* SnPb3Se4 (Pm-3m, No. 221): PBEsol energy of formation -0.5 eV/atom
* In3Ni2 (P-3m1): MACE-MPA-0 (machine-learned potential) energy of formation -0.2 eV/atom; vs lab value: formation enthalpy = -104 kJ/mol, or -0.215 eV per atom (at 298 K)